KNaNb2O6 [R3m] by GGA-PBEsol -> average volume per atom 12.6 Å³ per atom
orthorhombic La2ScAl3O9 (lanthanum scandium aluminum oxide) [Cmmm, #65], at 4 GPa by GGA-PBE -> average volume per atom 10.5 Å³ per atom
trigonal Hf2ZrO6 (hafnium zirconium oxide) [P-3m1, #164] by GGA-PBE -> average volume per atom 11.0 Å³ per atom
orthorhombic intermetallic FeCo2Ni [Cmmm, #65], -1% biaxial strain in the (001) plane by EAM (force field) -> average volume per atom 11.0 Å³ per atom
trigonal Te [P3121] by RPBE+D3 -> average volume per atom 34.3 Å³ per atom [experiment: volume 34.00 Å³/atom (diffraction)]
orthorhombic HfTi3O8 (hafnium titanium oxide) [Cmmm, #65], +1.5% uniaxial strain along [010] by GFN1-xTB (tight binding) -> average volume per atom 9.8 Å³ per atom
hcp Li by MEAM (force field) -> average volume per atom 21.3 Å³ per atom [experiment: volume 21.34 Å³/atom (78 K, diffraction)]
monoclinic GdInGa2O6 (gadolinium indium gallium oxide) [Cm, #8] by SevenNet-l3i5 (machine-learned potential) -> average volume per atom 13.0 Å³ per atom
tetragonal GdTl9Te6 (gadolinium thallium telluride) [I4/m, #87] by PBE+U -> average volume per atom 34.4 Å³ per atom
RuNi [Pm-3m] by DFT-LDA -> average volume per atom 11.7 Å³ per atom
tetragonal ZrNbN2 (zirconium niobium nitride) [P4/mmm, #123] by revPBE -> average volume per atom 11.6 Å³ per atom
tetragonal TiWO5 (titanium tungsten oxide) [I4mm, #107], at 20 GPa by GGA-PBE -> average volume per atom 14.7 Å³ per atom
ideal beta-cristobalite GeO2 [Fd-3m] by r2SCAN meta-GGA -> average volume per atom 20.8 Å³ per atom [experiment: GeO2 (P42/mnm): volume 9.20 Å³/atom (diffraction)]
orthorhombic HgCs2GeCl6 [Amm2, #38], +1.5% uniaxial strain along [001] by GGA-PBEsol -> average volume per atom 29.5 Å³ per atom
MgGe2PbO5 [P3m1] by r2SCAN+rVV10 (remark: doubtful: it relaxed to a cell whose proportions differ from the given one's by over 8%) -> average volume per atom 14.9 Å³ per atom
rhombohedral HfTi6C7 (hafnium titanium carbide) [R-3m, #166], -3% biaxial strain in the (0001) plane by GFN1-xTB (tight binding) -> average volume per atom 9.7 Å³ per atom
double perovskite TiCa2SiO6 by PET-OMat-S (machine-learned potential) -> average volume per atom 10.5 Å³ per atom [experiment: volume 10.17 Å³/atom (diffraction)]
orthorhombic CdHgZnSe3 (cadmium mercury zinc selenide) [Imm2, #44] by GGA-PBEsol -> average volume per atom 26.4 Å³ per atom
GaB5N3P3 [P3m1], at 1.5 GPa by DFT-LDA -> average volume per atom 9.4 Å³ per atom
hessite (Ag2Te), -0.8% biaxial strain in the (010) plane by GGA-PBE -> average volume per atom 23.3 Å³ per atom [experiment: unstrained Ag2Te (P21/c): volume 22.61 Å³/atom (diffraction)]
spinel CdGa2O4 [Fd-3m], +1% biaxial strain in the (001) plane by GGA-PBEsol -> average volume per atom 11.6 Å³ per atom
tetragonal Cs2ScAgCl6 (cesium scandium silver chloride) [I4/mmm, #139] by vdW-DF-C09 -> average volume per atom 26.8 Å³ per atom
hexagonal Cd2Cl3Br [P-6m2, #187] by PBEsol+D3(BJ) -> average volume per atom 29.8 Å³ per atom
tetragonal Mg2ScNbO6 (magnesium scandium niobium oxide) [P4/mmm, #123] by r2SCAN meta-GGA -> average volume per atom 12.5 Å³ per atom